MgScIr₄ [No. 216], +1% strain along [111], no Poisson relaxation
functional: HSE06 hybrid DFT
N(E) within ~0.2 eV of E_F: 0.639 states/eV per atom
E(ε) − E(0): 1.954 meV/atom
applied uniaxial stress (σ > 0 for tension): 3.740 GPa

tantalum(IV) sulfide [No. 166], under uniaxial strain of -2% in the [0001] direction
functional: rev-vdW-DF2
N(E) within ~0.2 eV of E_F: 0.510 states/eV per atom
E(ε) − E(0): 1.583 meV/atom
applied uniaxial stress (σ > 0 for tension): -1.218 GPa

HfTiRhCu₃ [No. 99], using the HfTiRhAu₃ cell parameters
functional: DFT (PBEsol)
N(E) within ~0.2 eV of E_F: 0.641 states/eV per atom
near-E_F spin polarization: 17.93 %
maximum atom-resolved spin moment: 0.220 μ_B

RuSn₈ [No. 189]
functional: DFT (PBEsol)
N(E) within ~0.2 eV of E_F: 0.545 states/eV per atom

CaFeCoC2 [I-4m2]
functional: HISS
N(E) within ~0.2 eV of E_F: 0.174 states/eV per atom
arithmetic mean of the Voigt and Reuss shear moduli: 89.88 GPa
E_VRH: 224.9 GPa
C11: 450.1 GPa
C12: 79.75 GPa
C13: 46.98 GPa

Sc₄P₃S [No. 65], (100) in-plane biaxial strain of +1.6%
functional: DFT (PBEsol)
N(E) within ~0.2 eV of E_F: 0.220 states/eV per atom
E(ε) − E(0): 5.867 meV/atom
direction-averaged in-plane stress σ_ip (positive for tension): 3.293 GPa

Zr₃CrAl₂C₂ [No. 156]
functional: rSCAN
N(E) within ~0.2 eV of E_F: 0.342 states/eV per atom
near-E_F spin polarization: 13.92 %
maximum atom-resolved spin moment: 2.403 μ_B

CoPt3 [Pm-3m], +2% biaxial strain in the (110) plane
functional: mTASK
N(E) within ~0.2 eV of E_F: 0.704 states/eV per atom
Fermi-surface average of v_F: 4.571 10⁵ m/s
near-E_F spin polarization: -10.16 %
maximum atom-resolved spin moment: 2.428 μ_B
lab value: unstrained CoPt3 (Pm-3m): ordered moment = 1.64 μB (for Co, polarized neutron diffraction)